Within PBEsol, lithium hydrosulfide (space group Pmc21) (uniaxial [010] strain of -3%) is found to have a cell volume per atom of 15 Å³/atom. Measurements on unstrained LiHS (Pmc21) find a volume of 15.81 Å³/atom (diffraction).

AsGaInSb (space group Pmm2) (uniaxial [100] strain of -1.2%) was studied in LDA, where its cell volume per atom equals 28 Å³/atom.

Within MACE-MPA-0 (machine-learned potential), O4SiSn (space group Cmmm) (+2.4% (010) biaxial strain) is found to have a cell volume per atom of 11 Å³/atom.

δ-AuSn was studied in WC, where its cell volume per atom equals 23 Å³/atom. In the lab, it shows a volume of 22.35 Å³/atom (diffraction).

Within PET-OMat-S (machine-learned potential), Hf3Mo3N8Nb2 (space group Pm) is found to have a cell volume per atom of 11 Å³/atom.

NbO6Sr2Ti (space group P4/mmm) (+2.25% (001) biaxial strain) was studied in PBE, where its cell volume per atom equals 13 Å³/atom.

Heusler Co2MnGa (space group Fm-3m) was studied in MACE-MPA-0 (machine-learned potential), where its cell volume per atom equals 12 Å³/atom.

Within RPBE, rocksalt lead telluride (P = 6 GPa) is found to have a cell volume per atom of 32 Å³/atom. In the lab, PbTe (Fm-3m) at ambient pressure shows a volume of 33.90 Å³/atom (diffraction).

periclase (magnesium oxide) (+0.8% (001) biaxial strain) was studied in PBEsol, where its cell volume per atom equals 9 Å³/atom. Experimentally, unstrained MgO (Fm-3m) has a volume of 9.35 Å³/atom (300 K, diffraction).

Within PBEsol, RhRu (space group Cmmm) is found to have a cell volume per atom of 14 Å³/atom.

Within Vashishta (force field), 4H-silicon carbide (uniaxial [1-100] strain of +1.6%) is found to have a cell volume per atom of 10 Å³/atom. Experiment gives unstrained SiC (R3m) a volume of 10.33 Å³/atom (diffraction).

Within PBEsol, MoO6W (space group C2/m) is found to have a cell volume per atom of 13 Å³/atom.

Within PBE, TaW7 (space group C2/m) (-0.75% (001) biaxial strain) is found to have a cell volume per atom of 16 Å³/atom.

Within PBE, HfS8Zr3 (space group P1) (uniaxial [100] strain of -2.4%) is found to have a cell volume per atom of 20 Å³/atom.

Within EAM (force field), CsCl-type AlPt is found to have a cell volume per atom of 15 Å³/atom.

Cu2C (space group Pnnm) was studied in PET-MAD-S 1.6 (machine-learned potential) (remark: doubtful: it relaxed to a cell whose proportions differ from the given one's by over 8%), where its cell volume per atom equals 11 Å³/atom.